Task: estimate the GGA-PBE result for orthorhombic HfSiO4 [Cmmm, #65] (-2.4% equibiaxial strain in (100)).
Answer: volume 10.0 Å³/atom
Measurements on unstrained HfSiO4 (I41/amd) find a volume of 10.73 Å³/atom (diffraction).

Task: estimate the GGA-PBE result for GaP (-3% equibiaxial strain in (001)).
Answer: energy relative to the unstrained cell 17.18 meV/atom and mean in-plane stress, positive in tension -4.460 GPa